Within PBEsol, Li2TaAsO6 [R-3] is found to have a second-order elastic constant C13 of 128.7 GPa, a second-order elastic constant C33 of 306.9 GPa, a second-order elastic constant C44 of 140.3 GPa, a Poisson's ratio (Voigt–Reuss–Hill average) of 0.226, an isotropic aggregate VP of 7.197 km/s and a polycrystalline transverse sound velocity of 4.284 km/s.

MgGeN2 [R3m] was studied in PET-OMAD-S (machine-learned potential), where its lowest ω_opt(Γ) (< 0 if imaginary) equals 134.7 cm^-1.

Within PBEsol, Y6ScInN8 [C2/m] (+3% uniaxial strain along [100]) is found to have an average volume per atom of 13.9 Å³/atom.

Within LDA (VWN), ω-Nb [P6/mmm] is found to have a mean magnitude of the group velocity on the Fermi surface of 4.636 10⁵ m/s.

MgZnO2 [P3m1] (+3% uniaxial strain along [11-20], other dimensions held) was studied in PBE, where its theoretical min. direct gap equals 1.708 eV. Experimentally, MgZnO2 (alloy, P63mc) has a band gap of 4.5 eV (film).

Within HSE03, Na3ScF2Br4 [I4/mmm] is found to have a theoretical min. direct gap of 4.805 eV.

LaHg2 [P6/mmm] was studied in PBE, where its lowest ω_opt(Γ) (< 0 if imaginary) equals 39.17 cm^-1.

Within SevenNet-l3i5 (machine-learned potential), Hf2CO [R-3m] is found to have an average volume per atom of 12.5 Å³/atom.

W3Mo5N8 [P-6m2] (-1.5% biaxial strain in the (0001) plane) was studied in r2SCAN, where its average volume per atom equals 9.9 Å³/atom.

Within PBEsol, MgZnSSe [P3m1] is found to have a compression modulus of 61 GPa.

Within HSE06, TiO2 [P6_222] (+1.5% shear strain between [1-100] and [11-20]) is found to have a theoretical min. direct gap of 5.159 eV. As measured, unstrained TiO2 (anatase, I41/amd) has a smallest direct gap of 3.5 eV.

Within PBEsol, Ni [Fm-3m] is found to have a crystal density of 9.382 g cm⁻³, a mean nearest-neighbor separation of 2.449 Å, a unit-cell edge length a of 3.464 Å and a Ni-site bond length averaged over the 12 nearest neighbours of 2.449 Å. When Ni (Fm-3m) is measured, the density is 8.9 g/cm³ (fcc, 298 K) and a = 3.524 Å (fcc).